Computed values

| Formula | Symmetry | Case | Theory | Remark | Result | experimental value |
|---|---|---|---|---|---|---|
| rhombohedral In4AlP5 | R3m | (0001) biaxial strain, ε = -1% | DFT-LDA | - | volume 23.5 Å³/atom | - |
| monoclinic PtPdTe2S2 | Pm | (001) biaxial strain, ε = +0.8% | optB88-vdW | - | volume 22.3 Å³/atom | - |
| trigonal Zn2SeTe | P3m1 | - | Stillinger-Weber (force field) | - | elastic constant C44 25.24 GPa; Poisson's ratio (Hill average) 0.319; longitudinal speed of sound in a polycrystal 4.610 km/s; transverse speed of sound in a polycrystal 2.376 km/s; elastic Debye temperature 268.8 K | - |
| hexagonal EuAg5 | P6/mmm | (0001) biaxial strain, ε = -1% | DFT (PBE) | - | volume 21.5 Å³/atom | unstrained EuAg5 (P6/mmm): volume = 21.17 Å³/atom (diffraction) |
| TiTe2 (titanium ditelluride) | - | two-dimensional (2D) nanosheet | revPBE | - | density of states within about 0.2 eV of the Fermi level 0.464 states/eV per atom; mean in-plane Young's modulus of the sheet 40.08 N/m | - |
| ZrCrN2 | P4/mmm | +2.25% biaxial strain in the (001) plane | DFT-LDA | - | density of states within about 0.2 eV of the Fermi level 0.368 states/eV per atom; mean Fermi velocity 5.554 10⁵ m/s; spin polarisation near the Fermi level 28.80 %; largest spin moment on one atom 2.938 μB; energy relative to the unstrained cell 19.25 meV/atom; mean in-plane stress, positive in tension 12.37 GPa | - |
| BaLiAgGeSe4 | I-4 | +1% uniaxial strain along [001] | PET-MAD-S 1.6+D3(BJ) (machine-learned potential) | - | volume 25.8 Å³/atom | - |
| orthorhombic Ge2TeSe | Pmc2_1 | - | GLLB-SC | - | electron effective mass 0.26 m_e | - |
| orthorhombic BiIr2NbS8 | Pmn2_1 | (001) biaxial strain, ε = -1% | PET-MAD-S 1.6+D3(BJ) (machine-learned potential) | - | volume 20.3 Å³/atom | - |
| CaLaAuSi3 | Amm2 | -1.5% biaxial strain in the (001) plane | DFT (PBE) | - | calculated band gap 0.00 eV | - |
| monoclinic PtMoS4 | P2/m | - | rev-vdW-DF2 | - | shortest distance from Mo to its first shell of neighbours 2.406 Å; longest distance from Mo to its first shell of neighbours 2.436 Å | - |
| monoclinic YTl2GaSe4 | P2/m | - | PET-OMat-S (machine-learned potential) | - | shear modulus (Hill average) 14.59 GPa; Young's modulus (Hill average) 38.85 GPa | - |
| monoclinic TiNbN2 | C2/m | ε_[100] = +1.6%, uniaxial | DFT-LDA | - | density of states within about 0.4 eV of the Fermi level 0.424 states/eV per atom; energy relative to the unstrained cell 3.090 meV/atom; uniaxial stress, positive in tension 6.489 GPa | - |
| rhombohedral MgZnSi2O6 | R3 | - | DFT (PBEsol) | - | lattice constant a 4.750 Å; lattice constant c 13.70 Å; density 4.501 g/cm³; mean distance to the nearest neighbour 1.817 Å; shortest distance from Mg to its first shell of neighbours 2.004 Å; longest distance from Mg to its first shell of neighbours 2.176 Å | - |
| monoclinic CoPtNi2 | P2/m | - | DFT (PBEsol) | - | magnetic moment 0.83 μB/atom | - |
| orthorhombic ZrSi2O6 | C222 | at 4.5 gigapascals | DFT-LDA | doubtful | hole mass (harmonic mean over directions) 1.642 m_e | - |